DFT results

SnSi2Ge3 (P3m1) by PBE -> a 4.105 Å, lattice parameter c 10.09 Å, mass per unit volume 4.429 g/cm^3, average nearest-neighbor distance ⟨dNN⟩ 2.464 Å, minimum pair distance r_min (H atoms omitted) 2.416 Å
Ni2Co2SiGe (Pm) by PBE -> a 5.063 Å, cell parameter along the b axis 3.750 Å, lattice parameter c 7.154 Å, angle β between the conventional lattice vectors a and c 90.33 degrees
Na2CO3 (soda ash) (P-1) by PBE -> a 5.215 Å, cell parameter along the b axis 5.215 Å, lattice parameter c 6.144 Å
Ge5Si9 (R3m), phosphorus incorporated on the germanium sublattice (P_Ge) (site 5 of 5), 1 in 15 by PBEsol -> a 3.894 Å, lattice parameter c 66.46 Å, average distance from the impurity site to the 4 nearest atoms 2.381 Å, volumetric strain based on volume per atom -0.591 %
AlGaInAs3 (P3m1) by r2SCAN -> a 4.110 Å, lattice parameter c 10.10 Å, mass per unit volume 4.902 g/cm^3, average nearest-neighbor distance ⟨dNN⟩ 2.481 Å, separation of the closest pair of atoms 2.441 Å
rhombohedral Sb2Se3 (R-3m) by PBE+D3(BJ) -> a 4.019 Å, lattice parameter c 28.02 Å, mass per unit volume 6.106 g/cm^3, average nearest-neighbor distance ⟨dNN⟩ 2.833 Å, mean interlayer d-spacing 9.339 Å; vs experimental value: Sb2Se3 (R-3m): a = 4.02 Å (film, 15 nm, RHEED); Sb2Se3 (orthorhombic, Pnma): density 5.81 g/cm³
SnTaBa2O6 (P4/mmm), potassium incorporated on the barium sublattice (K_Ba), 25% K by r2SCAN -> a 4.107 Å, lattice parameter c 8.264 Å, average distance from the impurity site to the 12 nearest atoms 2.936 Å, volumetric strain based on volume per atom -4.206 %
CdCaGeP2 (P63mc), strontium incorporated on the calcium sublattice (Sr_Ca), 1 in 8 by PBEsol -> a 3.964 Å, lattice parameter c 16.77 Å, average distance from the impurity site to the 6 nearest atoms 2.981 Å, volumetric strain based on volume per atom 0.783 %
AlGa2SbAs2 (I-4m2) by r2SCAN -> a 4.130 Å, lattice parameter c 17.40 Å, mass per unit volume 4.902 g/cm^3, average nearest-neighbor distance ⟨dNN⟩ 2.503 Å, separation of the closest pair of atoms 2.477 Å
tetragonal perovskite lead titanium oxide, aluminum incorporated on the lead sublattice (Al_Pb), 25% Al by PBE -> a 3.842 Å, lattice parameter c 4.784 Å, average distance from the impurity site to the 4 nearest atoms 1.809 Å, volumetric strain based on volume per atom 0.283 %
Pt2GeSi, (001) surface slab, about 11 Å thick (on the ordered crystal's own axes) by PBEsol -> a 4.630 Å, cell parameter along the b axis 4.919 Å, average nearest-neighbor distance ⟨dNN⟩ 2.414 Å, vertical height h between the lowest and highest atoms 8.738 Å
GeSi3O8 (Pmmm) by PBEsol -> a 2.744 Å, cell parameter along the b axis 6.027 Å, lattice parameter c 6.051 Å